Calculated properties

tetragonal MgZn$_3$Te$_4$ (P-4m2, tetragonal) by HSE06 hybrid DFT -> calculated smallest direct gap 2.402 eV; vs experiment: MgZn3Te4 (alloy, F-43m): band gap 2.4 eV (UV-vis-NIR transmittance)
hexagonal LaTeF (P6$_3$/mmc, hexagonal), constrained to the LaSeF lattice by HSE06 hybrid DFT -> calculated smallest direct gap 1.412 eV
trigonal Cd$_4$Mg$_2$STe$_5$ (P3m1, trigonal) by DD-RSH-CAM -> calculated smallest direct gap 2.015 eV
triclinic SnGe$_7$Si$_4$ (P1, triclinic), -0.8% (001) biaxial strain by HISS+SOC -> calculated smallest direct gap 1.395 eV, elastic strain energy 1.864 meV atom⁻¹, mean in-plane stress σ$_∥$ (positive = tensile) -1.698 GPa
ottemannite (Sn$_2$S$_3$), [010] axis strained uniaxially by +1% by HSE06 hybrid DFT -> calculated smallest direct gap 1.653 eV, elastic strain energy 0.572 meV atom⁻¹, uniaxial normal stress (compression negative) 0.710 GPa
2H delafossite AgAlO$_2$ by HSE06 hybrid DFT -> calculated smallest direct gap 4.207 eV
cubic Fr$_2$BaSrF$_6$ (Fm-3m, cubic), +2% (111) biaxial strain by HSE06 hybrid DFT -> calculated smallest direct gap 7.386 eV, elastic strain energy 2.872 meV atom⁻¹, mean in-plane stress σ$_∥$ (positive = tensile) 0.977 GPa
monoclinic AgNCO (P2$_1$/m, monoclinic), [100] axis strained uniaxially by -3% by MN12-L -> calculated smallest direct gap 3.078 eV
YLu3S8 (P1), on the lattice of YSc3S8 by PBE0 -> calculated smallest direct gap 3.597 eV
Ba3Lu4O9 (R3), +0.75% shear strain between [1-100] and [0001] by HSE06 hybrid DFT -> calculated smallest direct gap 4.999 eV; vs experiment: unstrained Ba3Lu4O9 (R3): band gap 5.64 eV (powder, diffuse reflectance)
monoclinic Cs$_2$NaInCl$_4$ (P2/m, monoclinic) by rSCAN -> calculated smallest direct gap 3.363 eV
CuAgB2S4 (I-4), +2.4% biaxial strain in the (100) plane by DFT (PBEsol) -> calculated smallest direct gap 1.991 eV
Cs2SrMgBi2 (P-4m2) by HSE06 hybrid DFT -> calculated smallest direct gap 1.150 eV
Sn2S3Se (P-3m1) by optB88-vdW -> calculated smallest direct gap 1.315 eV
cubic AlTaO$_4$ (F-43m, cubic) by OFR2 -> calculated smallest direct gap 4.951 eV
monoclinic Rb$_2$AuCuSe$_2$ (C2/m, monoclinic) by DD-r²SCANH -> calculated smallest direct gap 3.174 eV
La3YO6 (P3m1) by r2SCAN meta-GGA -> calculated smallest direct gap 4.402 eV
rhombohedral PbHg$_2$ZnS$_4$ (R3m, rhombohedral) by vdW-DF-cx -> calculated smallest direct gap 0.410 eV
RbSc2Cl7 (Cmmm), -1.5% biaxial strain in the (001) plane by GW (G0W0 from HSE06) -> calculated smallest direct gap 5.444 eV
rhombohedral SrHfF$_6$ (R-3m, rhombohedral), constrained to the SrTiF$_6$ lattice by DFT (PBEsol) -> calculated smallest direct gap 7.064 eV
KHI2 (R-3m) by r²SCAN+D3(BJ) -> calculated smallest direct gap 4.380 eV
RhGaS (Pmn21), -1% uniaxial strain along [010] by HISS -> calculated smallest direct gap 1.291 eV, elastic strain energy 1.068 meV atom⁻¹, uniaxial normal stress (compression negative) -2.115 GPa
rhombohedral YZnAsO (R-3m, rhombohedral) by HISS -> calculated smallest direct gap 1.770 eV; vs experiment: YZnAsO (P4/nmm): band gap 1.9 eV (optical)
triclinic YVS$_4$ (P-1, triclinic), at 2 gigapascals by HSE06+D3 -> calculated smallest direct gap 2.358 eV